formula	symmetry	system	method	remark	result	lab value
PbSn2O3	P21/m	(010) surface, 7.9 Å film	HSE06@PBE	-	CBM depth below vacuum 3.3 eV	-
hexagonal HfSiC2(11-20) surface	P6_3mc, hexagonal	5.0 Å thick layer	PBEsol	-	surface formation energy 2.0 J/m^2	-
InGaS2Te	Imm2	-	SevenNet-0 (machine-learned potential)	-	heat of formation -0.5 eV per atom	-
orthorhombic YScInN3 (yttrium scandium indium nitride)	Imm2, orthorhombic	(0 1 0) surface plane, 9.5 Å thick layer	PET-OMAD-S (machine-learned potential)	-	surface formation energy 1.0 J/m^2	-
monoclinic ScAl3O6 (scandium aluminum oxide)	Cm, monoclinic	V(Al)⁰ center (site 2 of 3), relative to the pure elements, supercell of 30 atoms	MACE-MPA-0 (machine-learned potential)	-	formation enthalpy 10.9 eV	-
hexagonal close-packed Lu(0001) surface	-	5.5 Å thick layer	PET-OMAD-S (machine-learned potential)	-	surface formation energy 1.2 J/m^2	-
monoclinic ordered MnSi0.5Ge0.5(1 0 0) surface	P2_1, monoclinic	9.2 Å thick layer	LDA	-	WF 4.6 eV	-
hexagonal ordered Ta0.5Nb0.5C(11-20) surface	P-6m2, hexagonal	9.1 Å thick layer	r²SCAN	-	WF 3.9 eV	-
fcc Ir(1 1 0) surface	Fm-3m, cubic	6.8 Å thick layer	MEAM (force field)	-	surface formation energy 3.1 J/m^2	-
orthorhombic Ag-Cu-Sn compound Ag2CuSn(1 0 0) surface	Pmn2_1, orthorhombic	9.2 Å thick layer	optB88-vdW	doubtful: it includes the strain energy of another functional's geometry	surface formation energy 0.8 J/m^2	-
rock-salt YN(0 0 1) surface	-	14.7 Å thick layer	HSE06@PBE	-	theoretical VBM–CBM gap 1.3 eV	bulk YN (Fm-3m): band gap = 1.5 eV
stishovite (SiO2)	P42/mnm	(100) surface, 10.6 Å film	PBE	-	theoretical VBM–CBM gap 4.6 eV	bulk SiO2 (P42/mnm): optical gap = 8.75 eV (single crystal, 290 K, optical absorption threshold)
rhombohedral CdCl2 (cadmium chloride)	R-3m, rhombohedral	-	PET-OMat-S+D3(BJ) (machine-learned potential)	-	volume 25 A^3/atom	volume = 24.94 Å³/atom (diffraction)
niningerite (MgS)	-	(0 0 1) surface plane, 7.8 Å thick layer	r2SCAN+rVV10	-	CBM depth below vacuum 2.5 eV	-
Pb	-	thin (0001)-oriented layer, film thickness ~12 Å	PW91	doubtful	average DOS within approximately ±0.2 eV of the Fermi level 0.605 states/eV per atom	-
trigonal K2O (potassium oxide)	P-3, trigonal	(0001) surface plane, 9.1 Å thick layer	PBE	-	theoretical VBM–CBM gap 0.3 eV	-